Calculated properties

DFT-r2SCAN gives Ti3N2H2 (space group R-3m, no. 166) a phonon-limited electrical resistivity at room temperature in the lowest-resistivity direction of 16.35 uOhm cm, a maximum-to-minimum directional resistivity ratio of 1.03, a r2SCAN electron-phonon resistivity at 77 K in the Ziman approximation of 0.95 uOhm cm, a temperature coefficient of the phonon-limited resistivity at room temperature in r2SCAN of 0.461 % per K, a Drude relaxation time at room temperature (r2SCAN) of 11.7 fs and a r2SCAN plasma frequency of 5.02 eV.

DFT-HSE06 gives elpasolite BiKRb2F6 (remark: without LO-TO splitting) a highest phonon wavenumber at q = 0 (without LO–TO splitting) of 474 cm-1.

r2SCAN, for one domain at 0 K predicts that K2TeS2 (space group Imm2, no. 44) has an unsigned longitudinal piezoelectric modulus d in the c direction of 78.9 pC/N.

DFT-r2SCAN gives AlGaYb (space group P-3m1, no. 164) a formation energy of -0.55 eV atom⁻¹.

r2SCAN+rVV10 predicts that chalcopyrite InLiTe2 has a dn_avg/dP of 17.33 10⁻³ per GPa, a max. stress optical coefficient (SOC) of 39.6 per TPa, a maximum M2 (longitudinal acoustic mode) of 26.41 10⁻¹⁵ s³/kg and a maximum Brillouin figure of merit n⁷p²/(ρv) of 500 10⁻⁹ m² s/kg.

DFT-PBEsol gives MgPd4PtSe (space group P4/mmm) a net spin moment of 0.00 μB/atom.

DFT-HSE06 gives Na2NbO2N (space group Cmc21) a calculated lowest direct bandgap of 4.41 eV.

optB86b-vdW predicts that BeHCO (space group P3m1) has a formation energy of -1.10 eV atom⁻¹.

a learned potential, Reuss's bound at 300 K, on a structure that the potential relaxed and DFT didn't gives NaCa3N (space group P63/mmc) a MLIP-predicted bulk modulus (Reuss average) at room temperature of 19.4 GPa.

GW (G0W0 from r2SCAN) predicts that K3B6O10Cl (space group R3m) (start: r²SCAN) has a calculated band gap Eg of 8.95 eV.

DFT-r2SCAN gives PbTl2Sc6Y3C3 (space group C2/m, no. 12) a density of 6.44 g/cc, an energy relative to the most stable decomposition products of 18 meV atom⁻¹ and a DOS at the Fermi level of 0.32 per eV per atom.

DFT-HSE06 gives Rb2CsOBr (space group P4/mmm, no. 123) a calculated band gap Eg of 1.38 eV.

DFT-r2SCAN predicts that RuCaB (space group P4/nmm, no. 129) has an energy relative to the most stable decomposition products of -10 meV atom⁻¹ and a DOS at the Fermi level of 0.55 per eV per atom.

DFT-r2SCAN gives CrScS3 (space group C2, no. 5) a volume of 19.2 Å³/atom.

r2SCAN, for the best-conducting or the mean polarisation predicts that AuMg2 (space group Pnma, no. 62) has an energy of the lowest-lying plasmon mode for the most conducting or the mean polarization of 8.56 eV.

r2SCAN, from the optical spectrum gives Al4AuPt (space group P4/mmm, no. 123) a Drude plasma frequency of 7.74 eV.

phonons alone in r2SCAN, at 300 K gives PtPd2Mg3Ca3 (space group P-62m, no. 189) an electron λ_mfp (300 K, r2SCAN) of 19.1 nm.

HSE06+D3 gives perovskite ZnKF3 a calculated band gap Eg of 6.38 eV.

DFT-r2SCAN gives Ni2KAs2 (space group I4/mmm, no. 139) a density of 5.06 g/cc, an atomization energy per atom of 3.62 eV atom⁻¹ and a DOS at the Fermi level of 0.534 per eV per atom.

an optimally tuned hybrid with spin-orbit coupling gives ZrCaF6 (space group P4_2/m, no. 84) a calculated band gap Eg of 11.68 eV.

DFT-r2SCAN gives KBaScF6 (space group P3m1) a density of 4.15 g/cc and an atomization energy per atom of 5.35 eV atom⁻¹.

DFT-r2SCAN gives TlSbS2 (space group C2/c, no. 15) a volume of 28.4 Å³/atom. Measurements on TlSbS2 (P-1) find a volume of 26.66 Å³/atom (diffraction).

DFT-r2SCAN predicts that RuSi4 (space group R-3m, no. 166) has a formation energy of 0.00 eV atom⁻¹.

DFT-r2SCAN gives rhombohedral K2Sn2O3 (space group R-3m) an effective hole mass mh* along the direction of largest mass of 0.42 m0, an energy separation between the highest and second-highest valence bands at the VBM k-point of 2.27 eV, a minimum energy separation to the next conduction band for states near the CBM of 0.00 eV, a minimum VB1–VB2 splitting over states near the VBM of 2.17 eV and an averaged effective mass of the heavier carrier type (electron or hole) of 0.48 m0.